DFT results

Within PBEsol, tetragonal Pb3Ag (I4/mmm, no. 139) (+1.5% biaxial strain in the (100) plane) is found to have a cell parameter along the c axis of 9.675 Å, a crystallographic density D_x of 11.38 g/cm3, a ⟨d_NN⟩ of 3.291 Å, a shortest Ag–neighbor distance in the first coordination shell of 3.282 Å, a maximum distance from Ag to its first-shell neighbors of 3.456 Å and a perpendicular strain ε_⊥ along the (100) normal of -2.912 %.

half-Heusler ErNiSb (F-43m) was studied in LDA, where its formation energy from the elements equals -0.85 eV per atom.

Within PBE, rhombohedral ZrBaO2F2 (R3m, no. 160) is found to have a cell length a of 3.900 Å, a cell parameter along the c axis of 20.47 Å, a crystallographic density D_x of 5.514 g/cm3 and a ⟨d_NN⟩ of 2.222 Å.

cubic Sn (Ia-3, no. 206) was studied in PBE (remark: doubtful: it includes the strain energy of another functional's geometry), where its energy difference ΔE with respect to the P63/mmc phase equals 69.39 meV/atom.

Within PBE, orthorhombic VTiSi2 (Cmmm, no. 65) is found to have a formation energy from the elements of -0.41 eV per atom.

cubic CdRbF3 (Pm-3m, no. 221) (-1.5% biaxial strain in the (110) plane) was studied in PBE (remark: doubtful), where its hole eff. mass (directional harmonic avg.) equals 0.994 mₑ.

SnSiC2 (P3m1) (on the lattice of PbSiC2) was studied in GLLB-SC, where its m_e* equals 0.34 mₑ.

monoclinic Al2GaScN4 (Pm, no. 6) was studied in r2SCAN, where its average of the 4 shortest interatomic distances from the Sc site equals 2.058 Å.

Within PET-OMat-S (machine-learned potential), tetragonal AgMo (P4/mmm, no. 123) is found to have an incompressibility of 163 GPa.

Within HSE06, tetragonal NbScO4 (P-4m2, no. 115) is found to have a calculated minimum direct band gap of 3.546 eV. Experiment gives NbScO4 (monoclinic wolframite-type, P2/c) a band gap of 4.8 eV (powder, UV-vis diffuse reflectance).

trigonal HfTaVC3 (P3m1, no. 156) was studied in PET-OMat-S (machine-learned potential), where its volume per atom equals 10.9 Å³/atom.

Within LDA, orthorhombic MoRe2O9 (Cmmm, no. 65) (at 9 GPa) (remark: doubtful) is found to have a near-Fermi-level density of states (DOS, window half-width ≈ 0.4 eV) of 0.288 states/eV per atom.

NbW3S4Se4 (Pm) (+1.5% uniaxial strain along [010], other dimensions held) was studied in PBE+D3(BJ), where its calculated band gap equals 0.00 eV.

MnS2 (Pa-3) (-2.25% uniaxial strain along [111], other dimensions held) was studied in PBEsol, where its ⟨d_NN⟩ equals 2.232 Å, its shortest Mn–neighbor distance in the first coordination shell equals 2.235 Å and its maximum distance from Mn to its first-shell neighbors equals 2.261 Å.

tetragonal ZnCd2Pt (P4/mmm, no. 123) was studied in SevenNet-l3i5 (machine-learned potential), where its elastic stiffness coefficient c11 equals 95.45 GPa, its elastic stiffness coefficient c12 equals 105.5 GPa, its elastic stiffness coefficient c13 equals 94.46 GPa, its elastic stiffness coefficient c33 equals 167.5 GPa and its elastic stiffness coefficient c44 equals 25.85 GPa.

Within PBE, cubic SnBaO3 is found to have a volume per atom of 14.7 Å³/atom. When it is measured, the volume is 13.87 Å³/atom (diffraction).

A 2D sheet of MoTe2 (+1.5% biaxial strain in its plane) was studied in PBE, where its E_vac − E_VBM equals 4.94 eV.

rhombohedral Bi (R-3m, no. 166) was studied in rSCAN (remark: doubtful), where its energy difference ΔE with respect to the Pm-3m phase equals -78.06 meV/atom.

θ-Al2O3 (+1.5% biaxial strain in the (001) plane, other dimensions held) was studied in PBE, where its total energy per atom referenced to zero strain equals 5.825 meV/atom and its ⟨σ_∥⟩ (tension positive) equals 6.295 GPa.

Within revPBE, trigonal HgCd5S3Se3 (P3m1, no. 156) is found to have a volume per atom of 28.4 Å³/atom.

Within r2SCAN, cubic SnAgNi2 (Fm-3m, no. 225) (on the lattice of Ni2MnSn) is found to have a magnetic moment per atom of 0.00 μ_B/atom.

Within PBEsol+D3(BJ), trigonal ordered Ga0.625Al0.375Se (P3m1, no. 156) (+1% biaxial strain in the (0001) plane) is found to have a hole eff. mass (directional harmonic avg.) of 0.305 mₑ.

Within PBE, NiAs-type TiAs is found to have a near-Fermi-level density of states (DOS, window half-width ≈ 0.2 eV) of 0.852 states/eV per atom and an average Fermi velocity of 2.592 10⁵ m/s.

Within BLYP, rhombohedral Si7C3 (R3m, no. 160) (+0.75% biaxial strain in the (0001) plane) is found to have a calculated band gap of 0.00 eV.

GaAlP2 (Pmc21) (-1.2% uniaxial strain along [001]) was studied in PBE, where its m_e* equals 0.32 mₑ.

A 2D sheet of WSe2 was studied in HSE06@PBE, where its calculated minimum direct band gap equals 2.263 eV.

Within Tersoff (force field), Ge (P43212) is found to have a shear modulus (VRH average) of 22.03 GPa, a polycrystalline Young's modulus (Hill) of 54.13 GPa, an elastic stiffness coefficient c11 of 87.91 GPa, an elastic stiffness coefficient c12 of 36.91 GPa, an elastic stiffness coefficient c13 of 16.67 GPa and an elastic stiffness coefficient c33 of 31.51 GPa. Experimentally, Ge (Fd-3m) has a shear modulus of 54.5 GPa (isotropic aggregate from single-crystal elastic data). Experimentally, Ge (diamond, Fd-3m) has a Young's modulus of 136 GPa (isotropic polycrystal average).

Within MACE-MPA-0+D3(BJ) (machine-learned potential), rhombohedral NbKO3 (R3m, no. 160) is found to have a volume per atom of 13.4 Å³/atom. In the lab, NbKO3 (P4mm) shows a volume of 12.98 Å³/atom (diffraction).

AgCuO2 (C2/m) (-2% biaxial strain in the (001) plane) was studied in PBE, where its volume per atom equals 12.9 Å³/atom. As measured, unstrained AgCuO2 (R-3m) has a volume of 12.39 Å³/atom (diffraction).

orthorhombic VTa2Si6 (C222, no. 21) (+1.5% biaxial strain in the (001) plane) was studied in PBE, where its volume per atom equals 14.5 Å³/atom.

trigonal S (P3221, no. 154) was studied in revPBE+D3(BJ) (remark: doubtful: it relaxed to a cell whose proportions differ from the given one's by over 8%), where its elastic stiffness coefficient c33 equals 134.1 GPa, its elastic stiffness coefficient c44 equals 24.55 GPa, its isotropic Poisson ratio (VRH) equals 0.247, its v_L (polycrystal) equals 4.091 km s⁻¹, its polycrystalline shear wave velocity equals 2.372 km s⁻¹ and its Debye temperature derived from elastic moduli equals 281.8 K. Experiment gives S (Fddd) a Debye temperature of 180 K (calorimetric, from specific heat between half and 1.5 times theta). Experiment gives S (amorphous, glassy) a Poisson's ratio of 0.379 (273 K).

rhombohedral PbSrCe2O6 (R3, no. 146) (-1% biaxial strain in the (11-20) plane) was studied in PBEsol, where its cell length a equals 6.065 Å, its cell parameter along the c axis equals 14.87 Å, its crystallographic density D_x equals 6.990 g/cm3, its ⟨d_NN⟩ equals 2.278 Å, its shortest Ce–neighbor distance in the first coordination shell equals 2.200 Å and its maximum distance from Ce to its first-shell neighbors equals 2.285 Å.